First-principles data

We ran PBEsol on the (11-20) face of rhombohedral ordered Ga0.5Al0.5P [R3m] (film 9.6 angstroms in thickness) and found that its surface formation energy is 0.95 J/m².

We ran HSE06@PBE on tetragonal GaNO4 [I-4] and found that its computed max. energy gap near EF is 6.336 eV and its computed energy of the lowest unoccupied state relative to the highest occupied state is 6.336 eV.

When orthorhombic Ag2F5Na3 [Immm] is calculated with HSE06@PBE, the computed band gap is 2.84 eV.

We ran r²SCAN on a neutral N vacancy (next to 2 In, 3 Sc and 1 Y) in YSc2InN4 [I-4m2] (under -0.75% of biaxial strain in the (001) plane, 40-atom cell, from the pure elements) and found that its E_form is 2.58 eV.

When Al_As^0 in monoclinic AlAsInP [Cc] (32-atom simulation cell) is calculated with PBEsol, the average outward displacement of the defect's nearest neighbors is 0.064 angstrom and the maximum atomic displacement in the host lattice is 0.168 angstrom.

When the (100) surface of MnFe6 [C2/m] (10.1 Å film) is calculated with PBE (remark: doubtful), the total magnetic moment per atom is 1.36 μB per atom.

We ran r2SCAN+D3(BJ) on the (100) face of orthorhombic ordered Ga0.5Al0.5 [Aem2] (film 18.3 angstroms in thickness) (remark: doubtful: it includes the strain energy of another functional's geometry) and found that its surface formation energy is 1.02 J/m².

We ran PET-OMat-S+D3(BJ) (machine-learned potential) on Ga_Zn (site 2 of 2) in tetragonal ordered Mg0.2Zn0.8O [I4/mmm] (1 out of 20) and found that its ΔE_sub is -0.09 eV.

We ran r²SCAN on P substituting for O (next to 1 Hf and 2 Zr) in HfZr2TiO8 [Cmmm] (1 in 16) and found that its cell spin magnetic moment is 1 Bohr magnetons and its maximum local spin moment is 0.342 Bohr magnetons.

When the (001) face of monoclinic ordered W0.6Mo0.4 [C2/m] (film 10.0 angstroms in thickness) is calculated with r²SCAN, the D(E) averaged from about 0.2 eV below to about 0.2 eV above EF is 0.621 states/eV per atom.

We ran PBEsol on rhombohedral CdIrO6Sr3 [R-3c] (remark: doubtful) and found that its D(E) averaged from about 0.4 eV below to about 0.4 eV above EF is 0.343 states/eV per atom and its degree of spin polarisation around EF is -42.24 %.

When V_N^0 in orthorhombic ordered Ta0.5Nb0.5N [Amm2] (in-plane strain: +3% biaxial, plane: (11-20), cell size: 32 atoms, μi = μi(pure element)) is calculated with PBE, the E_form is 2.69 eV.

When C_N (site 4 of 8) in monoclinic ordered Si0.5Ge2.5N4 [Pm] (1 out of 16) is calculated with MACE-MPA-0+D3(BJ) (machine-learned potential), the ΔE_sub is 2.49 eV.

We ran PBE+U on Se_P^0 in a sheet of GeMnP2Se6 (30-atom simulation cell) and found that its cell spin magnetic moment is 14 Bohr magnetons and its maximum local spin moment is 4.386 Bohr magnetons.

We ran PBE on orthorhombic ordered W0.5Mo0.5Se2 [Pmma] and found that its computed min. direct gap is 1.065 eV. Measurements on W0.5Mo0.5Se2 (alloy, P63/mmc) find a smallest direct gap of 1.6 eV (80 K, reflectance).

When monoclinic Cd3HgMgSe5 [Cm] is calculated with PET-OMat-S (machine-learned potential), the bulk modulus is 44 GPa.

When V_Se^0 in beta-InSe (biaxial ε∥ = +1.5% on (0001), 32 atoms/cell) is calculated with vdW-DF-C09 (remark: doubtful), the computed max. energy gap near EF is 0.315 eV. Experiment gives undoped InSe (P63/mmc) a band gap of 1.28 eV.

When monoclinic Al5As6GaIn2N2 [Cm] is calculated with PBE, the ΔH_mix relative to InGa3NAs3 (Pmm2) and InAl3NAs3 (Pmm2) is 9.585 meV atom⁻¹.

When a neutral Sn interstitial in Sn4As3 [R-3m] (28-atom cell) is calculated with PBEsol (remark: doubtful), the D(E) averaged from about 0.4 eV below to about 0.4 eV above EF is 0.318 states/eV per atom.

We ran vdW-DF-cx+U on orthorhombic GdY5 [Amm2] and found that its D(E) averaged from about 0.4 eV below to about 0.4 eV above EF is 1.581 states/eV per atom, its degree of spin polarisation around EF is -0.53 % and its maximum local spin moment is 7.093 Bohr magnetons.

We ran PBEsol+D3 on the (11-20) face of trigonal ordered In0.75Al0.25P [P3m1] (film 10.2 angstroms in thickness) and found that its electron affinity is 3.77 eV.

When the (100) surface of Cr2PAs [Pmn21] (7.8 Å film) is calculated with PW91 (remark: doubtful: it includes the strain energy of another functional's geometry), the surface formation energy is 1.79 J/m².

We ran MACE-MPA-0 (machine-learned potential) on the (0001) face of ilmenite-type LiNbO3 (film 14.2 angstroms in thickness) and found that its surface formation energy is 0.36 J/m².

When a 2D form of monoclinic PdS2Se4Ta2 [Cm] (layer count 1) is calculated with r2SCAN+rVV10, the computed band gap is 0.00 eV.